First-principles data

Within PET-OMat-S (machine-learned potential), HfSnO4 in P21/m is found to have an average volume per atom of 12 A^3/atom.
Within HSE06@PBE, a sheet of MoS2 is found to have a computed bandgap of 2.3 eV.
Pb2SnTiO6 in R3m was studied in PBE+U, where its computed bandgap equals 2.5 eV.
α-PbO2-type SnO<sub>2</sub> in Pbcn, orthorhombic was studied in HSE06@PBE, where its computed bandgap equals 3.0 eV. Experiment gives SnO2 (Pbcn) a band gap of 3.74 eV (film, optical transmission).
Al<sub>3</sub>RhNi<sub>2</sub> in P4/mmm, tetragonal was studied in PET-OMat-S (machine-learned potential), where its C44 equals 113.7 GPa, its ν (Hill average) equals 0.298, its v<sub>L</sub> (polycrystal) equals 6.397 km/s, its shear sound speed (polycrystalline) equals 3.429 km/s and its θ<sub>D</sub> from the mean sound velocity equals 490.4 K.
Within DFT-PBE, O3-type CoNaO<sub>2</sub> (at p = 10 GPa) is found to have a change in cell volume of -6.134 %.
V<sub>3</sub>WO<sub>8</sub> in Cmmm, orthorhombic was studied in DFT (r2SCAN), where its average DOS within approximately ±0.4 eV of the Fermi level equals 0.340 states/eV per atom, its spin polarisation near the Fermi level equals 91.20 % and its largest on-site spin moment equals 1.628 μB.
Within SevenNet-l3i5+D3(BJ) (machine-learned potential), Al<sub>3</sub>InO<sub>6</sub> in R3, rhombohedral (remark: without LO-TO splitting) is found to have a top zone-centre optical mode of 712 1/cm.
GeZnO<sub>2</sub> in Cmmm, orthorhombic was studied in DFT-PBE, where its average volume per atom equals 15 A^3/atom.
Within DFT-PBE, MnCaO<sub>2</sub> in C2/m, monoclinic is found to have an average volume per atom of 12 A^3/atom.
Within r2SCAN+rVV10, SnGaN<sub>2</sub> in R-3m, rhombohedral (at p = 7.5 GPa) is found to have an average DOS within approximately ±0.2 eV of the Fermi level of 0.209 states/eV per atom and a mean Fermi velocity ⟨v<sub>F</sub>⟩ of 8.856 10⁵ m/s.
MgCu2 in I4/mmm was studied in vdW-DF-C09, where its formation energy per atom equals 0.0 eV/atom. Experiment gives MgCu2 (C15, Fd-3m) a formation enthalpy of -35 kJ/mol.
Pb<sub>3</sub>STe<sub>2</sub> in Cmcm, orthorhombic was studied in DFT-PBEsol, where its volumetric mass density equals 8.121 g/cm³, its avg. NN distance r<sub>NN</sub> equals 3.017 Å, its unit-cell edge length a equals 6.296 Å, its unit cell dimension b equals 18.72 Å and its c lattice constant equals 6.306 Å.
Within DFT-PBE, Li<sub>3</sub>N in P6/mmm, hexagonal (+1% biaxial strain parallel to (0001)) is found to have a computed bandgap of 1.1 eV. As measured, unstrained Li3N (P6/mmm) has a band gap of 2.2 eV (300 K).
VFeBa<sub>2</sub>O<sub>6</sub> in Pmm2, orthorhombic (-0.8% uniaxial deformation along [100]) was studied in DFT (LDA), where its net spin moment equals 0.4 Bohr magnetons per atom.
Within WC, MgS in P63mc is found to have an effective mass of electrons of 0.25 m0.